{"compound": "tetragonal PbTiO3", "space_group": "P4mm", "system": "-0.75% uniaxial strain along [110]", "method": "PBE", "volume [Å³ per atom]": 14.0, "experimental value": "unstrained PbTiO3 (P4mm): volume = 12.66 Å³/atom (90 K, diffraction)"}
{"compound": "SnGeSi", "space_group": "Cm", "method": "r²SCAN", "remark": "doubtful: it includes the strain energy of another functional's geometry", "formation energy per atom [eV atom⁻¹]": 0.09}